compound, symmetry, method, remark, result, measured
ordered Hf₀.₅Ti₀.₅Mn₂, F4̄3m, DFT (PBEsol), -, bulk elastic modulus 216 GPa, -
Co₂FeZn, Fm3̄m, DFT (PBEsol), -, G 81 GPa; Young's modulus E 214 GPa, -
S₂Si, P2₁/c, vdW-DF-cx, -, formation energy from the elements -0.7 eV/atom, "S2Si (Ibam): formation enthalpy = -250 kJ/mol (298 K, thermochemical tables)"
CdMg₂S₂Se, Cmc2₁, r2SCAN+rVV10, -, ρ_calc 3.45 g cm⁻³; decomposition energy ΔE_d (compound minus competing phases) 59 meV atom⁻¹; cohesion energy 3.62 eV/atom, -
Al₂Cu₂O₅, P2/m, r2SCAN meta-GGA, -, ρ_calc 4.84 g cm⁻³; decomposition energy ΔE_d (compound minus competing phases) 36 meV atom⁻¹; cohesion energy 5.39 eV/atom, -
As₂Co₂O₅, P1̄, r2SCAN+U, the magnetic order is undecided, net spin moment 0.3 μB/atom, -
Fe₃LuScV, R3m, r2SCAN meta-GGA, -, ρ_calc 7.64 g cm⁻³; decomposition energy ΔE_d (compound minus competing phases) 18 meV atom⁻¹; cohesion energy 4.60 eV/atom; D(E_F) 0.41 per eV per atom, -
InNbO3, Pbca, r2SCAN meta-GGA, -, theoretical energy gap 1.1 eV, -
Sn₂W₃, P2₁/m, r2SCAN meta-GGA, -, ρ_calc 12.59 g cm⁻³; decomposition energy ΔE_d (compound minus competing phases) 97 meV atom⁻¹; cohesion energy 5.99 eV/atom; D(E_F) 0.43 per eV per atom, -
Fe₂MoO₆, Aea2, r2SCAN+U, -, theoretical E_g^dir 2.65 eV, -
Fe₂K₂O₆Ti, C222₁, "harmonic phonons (r2SCAN, with PBEsol+U's Born charges)", -, "r2SCAN-calculated lowest optical vibrational frequency at Γ (minus sign for imaginary modes) -52 cm⁻¹; highest zone-centre mode frequency from r²SCAN, neglecting LO–TO splitting 897 cm⁻¹; minimum r2SCAN phonon frequency at cell-doubling zone-boundary points (negative if imaginary) -57 cm⁻¹; wavenumber of the largest imaginary mode at the r²SCAN level (written as negative, 0 if absent) -57 cm⁻¹; maximum phonon frequency (r2SCAN) 900 cm⁻¹", -
SSbSeTl, P2₁/m, G0W0 with spin-orbit coupling, -, theoretical energy gap 0.5 eV, -
Co₃Fe₇GeO₁₆Zn, Cm, r2SCAN+U, -, ρ_calc 5.37 g cm⁻³; decomposition energy ΔE_d (compound minus competing phases) 14 meV atom⁻¹, -
CoF2, P-31m, HSE06 hybrid DFT, -, theoretical energy gap 5.0 eV, -
GdGe₂ScV₂, I4mm, r2SCAN meta-GGA, -, bulk elastic modulus 86 GPa, -
SiSn₅, Pma2, r2SCAN meta-GGA, -, net spin moment 0.0 μB/atom, -
ordered SnSe₀.₂₅S₀.₇₅, R3, r2SCAN+rVV10, -, theoretical energy gap 1.1 eV, "SnSe0.25S0.75 (alloy, orthorhombic, Pnma): smallest direct gap = 1.2 eV (film, UV-Vis transmission)"
AgNiPS₄, P1, r2SCAN+rVV10, -, formation energy from the elements -0.3 eV/atom, -
Co2Ni4B, P21/c, r2SCAN meta-GGA, the magnetic order is undecided, largest local moment 2.03 μ_B; volume magnetization μ_0M 0.78 T; magnitude of the spin polarization at the Fermi level 40 %, -
Ga₂MgO₆Sn, Pna2₁, r2SCAN meta-GGA, -, formation energy from the elements -2.2 eV/atom, -
As₂S₂Sr₅, Pnma, r2SCAN meta-GGA, -, ρ_calc 3.83 g cm⁻³; decomposition energy ΔE_d (compound minus competing phases) 107 meV atom⁻¹; cohesion energy 4.03 eV/atom, -
Cr₃CuFe₅Ni₃O₁₆, Cm, r2SCAN meta-GGA, -, net spin moment 0.0 μB/atom, -
CuGa₂O₄, Pmma, r2SCAN+U, -, formation energy from the elements -1.7 eV/atom, CuGa2O4 (Fd-3m): formation enthalpy = -1228 kJ/mol (298 K)
Ge₇Zr, Pmma, r2SCAN meta-GGA, -, formation energy from the elements 0.0 eV/atom, -
Mn2SiO4, Pnma, r2SCAN meta-GGA, -, G 51 GPa; Young's modulus E 135 GPa, "shear modulus = 54.6 GPa (olivine, single crystal, 298 K, Hill average of single-crystal constants, resonance)"
Ge₂SnZr, P2₁/c, r2SCAN meta-GGA, -, ρ_calc 7.02 g cm⁻³; decomposition energy ΔE_d (compound minus competing phases) 75 meV atom⁻¹; cohesion energy 4.57 eV/atom; D(E_F) 0.28 per eV per atom, -
MgS₄ScV, P4₁22, r2SCAN+rVV10, -, formation energy from the elements -1.7 eV/atom, -
Cs₂Fe₁₂O₂₀Sr, Fm3̄, r2SCAN+U, -, net spin moment 0.0 μB/atom, -
Ru₃Si, P4/mmm, r2SCAN meta-GGA, -, formation energy from the elements -0.2 eV/atom, -
CuZn2O3, Imm2, r2SCAN meta-GGA, -, net spin moment 0.0 μB/atom, -
S₉Sb₂Sc₄, C2/m, r2SCAN+rVV10, -, atomic volume 23 Å³/atom, -
Fe₁₀Ni₆O₂₁, P3̄, r2SCAN+U, -, atomic volume 10 Å³/atom, -